DFT results

| Compound | Symmetry | Case | measured | Functional | Remark | Result |
|---|---|---|---|---|---|---|
| AlNbTiC(11-20) surface | P-6m2 | 6.2-Å-thick slab | - | DFT (r2SCAN) | - | mean density of states in a window of roughly ±0.2 eV centred on E<sub>F</sub> 0.614 states/eV per atom |
| MgZnSnGeO6 | R3 | - | - | DFT (PBEsol) | - | static relative permittivity 12.8 |
| body-centered cubic cobalt metal | - | - | Co (Fm-3m): volume = 11.13 Å³/atom (diffraction) | PET-OMat-S (machine-learned potential) | - | V/N 11.0 A^3/atom |
| AuMg<sub>3</sub>(0001) surface | P-3c1 | 12.9-Å-thick slab | - | DFT (PBE) | - | mean NN distance 2.776 angstrom; film thickness measured between the outermost atomic centers 11.35 angstrom; smallest interatomic separation 2.723 angstrom |
| CdMg<sub>5</sub>O<sub>6</sub> | C2/m | neutral antisite cadmium on the magnesium sublattice (site 2 of 3), pure-element reservoirs, 36-atom supercell | - | MACE-MPA-0 (machine-learned potential) | - | ΔE<sub>f</sub> 3.77 eV |
| MoP | P-6m2 | (11-20) surface, 6.5 Å film | - | DFT-LDA | - | mean density of states in a window of roughly ±0.2 eV centred on E<sub>F</sub> 0.792 states/eV per atom |
| Pt<sub>3</sub>SiGe | Cmcm | - | - | MACE-MPA-0 (machine-learned potential) | - | V/N 15.9 A^3/atom |
| TiMo | Cmmm | - | - | DFT (PBE) | - | V/N 16.0 A^3/atom |
| ordered Cd<sub>0.5</sub>Zn<sub>0.5</sub>F<sub>2</sub>(100) surface | Cmmm | 13.9-Å-thick slab | - | DFT (r2SCAN) | - | E<sub>vac</sub> − E<sub>VBM</sub> 8.71 eV |
| Al<sub>2</sub>LuLaO<sub>6</sub> | I-42m | - | - | DFT (PBE) | - | CBM effective mass 0.73 m_0 |
| NiIr<sub>2</sub>Si<sub>6</sub>(100) surface | Immm | 7.8-Å-thick slab | - | DFT-LDA | - | mean NN distance 2.341 angstrom; film thickness measured between the outermost atomic centers 5.809 angstrom; smallest interatomic separation 2.299 angstrom |
| Sr<sub>6</sub>Si<sub>4</sub>Sb<sub>7</sub>Se | P-1 | dopant pair: middle | - | PET-OMat-S (machine-learned potential) | - | E(pair) − E(isolated defects) 0.217 eV |
| Re<sub>3</sub>N(11-20) surface | P-6m2 | 8.4-Å-thick slab | - | DFT (PBEsol) | - | electron work function 4.84 eV |
| MoNbSe<sub>4</sub> | Cm | freestanding sheet, number of layers: 2 | - | r2SCAN+D3(BJ) | - | cleaving energy 0.50 J m⁻² |
| BeAlB | F-43m | (110) surface, 8.7 Å film | - | DFT (r2SCAN) | - | mean density of states in a window of roughly ±0.2 eV centred on E<sub>F</sub> 0.094 states/eV per atom |
| Ti<sub>2</sub>FeS<sub>2</sub>Se<sub>2</sub>(110) surface | C2/m | 9.7-Å-thick slab | - | PET-OMat-S (machine-learned potential) | - | E<sub>surf</sub> 0.55 J m⁻² |
| NiPdCo | P3m1 | - | - | PET-OMat-S (machine-learned potential) | - | V/N 12.5 A^3/atom |
| ZnO | F-43m | (110) surface, 11.3 Å film | - | MACE-MPA-0 (machine-learned potential) | - | E<sub>surf</sub> 0.94 J m⁻² |
| K2MnV2O7 | P-421m | - | - | hybrid DFT (HSE06) | - | calculated largest E<sub>g</sub> near the Fermi energy 2.861 eV; calculated E<sub>LUMO</sub> − E<sub>HOMO</sub> 2.861 eV; max. atomic spin moment m<sub>s</sub> 4.433 μB |
| InGaAlN3 | Cm | - | - | DFT (PBE) | - | lattice parameter a 12.23 angstrom; cell length b 3.294 angstrom; lattice constant c 7.855 angstrom; calculated density 5.514 g/cc; mean NN distance 1.958 angstrom; conventional unit-cell parameter β 105.1 deg |
| ordered Ga<sub>0.25</sub>Al<sub>0.75</sub>Sb<sub>0.5</sub>As<sub>0.5</sub> | Amm2 | - | - | DFT (r2SCAN) | - | V/N 26.0 A^3/atom |
| Mo2S3Se | P3m1 | neutral Se vacancy, 24-atom cell, from the pure elements | - | SCAN | doubtful: it includes the strain energy of another functional's geometry | ΔE<sub>f</sub> 2.44 eV |
| η-Sn<sub>4</sub>Au | Ccce | - | - | r2SCAN+rVV10 | - | mean density of states in a window of roughly ±0.2 eV centred on E<sub>F</sub> 0.400 states/eV per atom |
| ordered Hf<sub>0.5</sub>Ti<sub>0.5</sub>O<sub>2</sub>(100) surface | Pmn2<sub>1</sub> | 5.8-Å-thick slab | Hf0.5Ti0.5O2 (orthorhombic, Pbcn): optical gap = 3.42 eV (film, as deposited, indirect allowed transition, XPS Hf:Ti 0.48:0.52, optical absorption) | TPSS | - | calculated band gap 4.28 eV |
| hcp elemental lead(0001) surface | - | 14.6-Å-thick slab | Pb (fcc, Fm-3m): mean surface energy = 0.56 J/m² | DFT (PBE) | - | E<sub>surf</sub> 0.32 J m⁻² |
| Ti2NbCN2 | Imm2 | - | - | r2SCAN+rVV10 | - | mean density of states in a window of roughly ±0.4 eV centred on E<sub>F</sub> 0.358 states/eV per atom |
| ordered Zr<sub>0.25</sub>Ti<sub>0.75</sub>O<sub>2</sub> | Cm | neutral oxygen vacancy (site 2 of 8), simulation box of 36 atoms | - | DFT (PBEsol) | - | mean outward NN displacement Δr around the defect 0.036 angstrom; displacement d<sub>max</sub> of the most displaced host atom 0.272 angstrom |
| Bi<sub>4</sub>PO<sub>4</sub>Cl | C2/m | - | - | DFT (PBE) | - | smallest interatomic separation 2.206 angstrom |
| In6As3Sb2P | P31m | - | - | r2SCAN+D3(BJ) | - | V/N 29.6 A^3/atom |
| BiSbSeTe<sub>2</sub> | R3m | - | - | PBE+D3(BJ) | - | lattice parameter a 4.243 angstrom; lattice constant c 29.38 angstrom |
| ordered Ta<sub>0.75</sub>Nb<sub>0.25</sub>W | Pmmm | - | - | PET-OMat-S (machine-learned potential) | - | V/N 17.1 A^3/atom |
| ordered Ge<sub>1.5</sub>Si<sub>1.5</sub>N<sub>4</sub> | P-6 | neutral nitrogen vacancy (next to 2 Ge and 1 Si), pure-element reservoirs, 28-atom supercell | - | vdW-DF-cx | doubtful: it includes the strain energy of another functional's geometry | ΔE<sub>f</sub> 3.00 eV |